Crystal; Symmetry; Method; Result; lab value
TeO2; P3121; r2SCAN; optical dielectric constant calculated with r2SCAN 4.74; TeO2 (alpha, tetragonal paratellurite, P41212): electronic permittivity = 5.38 (single crystal, along c, 300 K, FT-IR reflectance)
Au7Cu2PtCoO2; P3m1; r²SCAN+rVV10; formation energy -0.34 eV/atom; -
SnHgNa2S4; I-42m; HSE06; computed minimum direct band gap 2.34 eV; -
RePbO4Cl; Pmn21; r²SCAN+rVV10; formation energy -1.71 eV/atom; -
RbIrSn2; Cmcm; r2SCAN; "density 7.43 g cm⁻³; energy above the convex hull of competing phases 97 meV/atom; cohesion energy 3.81 eV/atom; density of states at the Fermi level 0.58 per eV per atom"; -
Zr4TcOs3; P4/mmm; r2SCAN; mean atomic volume 17.6 A^3/atom; -
CoSbTe; Pmn21; r2SCAN; formation energy -0.18 eV/atom; -
ordered Cd0.5Zn0.5Cl2; I-4; r²SCAN+D4; total magnetic moment per atom 0.00 μB per atom; -